First-principles data

formula	space group	system	experiment	method	volume [Å³/atom]
GaCdAsS	#160	-1% biaxial strain parallel to (0001)	-	r2SCAN	23.6
AuRhTe2	R-3m	-	-	AM05	26.6
Ge2N2O	#36	-	volume 13.68 Å³/atom (diffraction)	MS1	13.7
Sn2Al3CuZr3	#189	-	-	PBEsol	18.6
AgPtTi4	#123	-	-	AM05	16.2
MoAs2	C2/m	+3% uniaxial strain along [001]	unstrained MoAs2 (C2): volume 16.77 Å³/atom (diffraction)	r²SCAN+D3(BJ)	16.9
Cs3KAu2P2	Pm	-	-	r2SCAN	33.7
MgCuAs	P4/nmm	-	volume 16.31 Å³/atom (diffraction)	HSE06	16.6
PtSnSe4	#10	-	-	r2SCAN	24.5
NaCl-type BAs	-	-	BAs (F-43m): volume 13.63 Å³/atom (diffraction)	GFN1-xTB (tight binding)	11.5
Cu2GeTe3	#44	-	-	PET-OMat-S (machine-learned potential)	27.5
RbKAs2F8	C2	-	-	PET-MAD-S 1.6 (machine-learned potential)	17.8